Zn₃S₂Se (P3m1), neutral S_Zn center (site 5 of 6), 36-atom cell, from the pure elements by SevenNet-0 (machine-learned potential) → defect formation energy 2.98 eV
SnGe₇ (P3m1), neutral V_Ge center (site 1 of 7), 32-atom cell, Sn-rich by PET-MAD-S 1.6 (machine-learned potential) → defect formation energy 2.60 eV
GaAlO₃(112̄0) (R3c), 9.8 Å film by PW91 → ionization potential 7.13 eV
NbPS (Immm), (001) surface, 11.9 Å film by r2SCAN+rVV10 (remark: doubtful: it includes the strain energy of another functional's geometry) → surface energy 1.54 J/m²
Al₄P₃As (R3m) by GGA-PBEsol → volume 21.1 Å³ per atom
alumotantite (AlTaO₄), (010) slab, 11.3 Å film by AM05 → ionization potential 6.91 eV
Cs₂Tl₂BrCl₅ (I4mm) by PBEsol+D3(BJ) → volume 33.3 Å³ per atom
α-ThSi₂(110), 7.2 Å film by LDA → density of states within about 0.2 eV of the Fermi level 0.534 states/eV per atom
3C-SiC(110) (F4̄3m), 10.8 Å film, hydrogen-capped by PBE+D3(BJ) → surface energy relative to the bulk and H2 molecules 0.198 J/m²
NiPt (R3̄m) by PET-OMat-S (machine-learned potential) → energy of formation -0.07 eV per atom [lab value: NiPt (P4/mmm): formation enthalpy -19 kJ/mol, or -0.096 eV/atom (298 K, calorimetry)]
SnGe(101̄0) (P3̄m1), 11.3 Å film, hydrogen-capped by GGA-PBE (remark: doubtful) → density of states within about 0.2 eV of the Fermi level 0.049 states/eV per atom
ZrPtSi2 (Pmc21), (010) surface, 6.9 Å film by GGA-PBEsol → work function 3.06 eV
InAl₂N₃ (Cm) by GGA-PBE → mean electron mass 0.23 electron masses
HfTaSi2 (R-3m), neutral Ta vacancy, 28-atom cell, from the pure elements by PET-OMAD-S (machine-learned potential) → defect formation energy 1.51 eV
AsSbSTe2 (R3m), Se substituting for S, 1 in 7 by GGA-PBEsol → lattice constant a 4.027 Å, mean distance from the doped site to its 6 nearest neighbours 2.930 Å, change in volume per atom 0.750 %
Ga₂Te₂ClI (P2/m), isolated sheet, 2 layers by PBE+D3(BJ) → hole mass (harmonic mean over directions) 0.385 m_e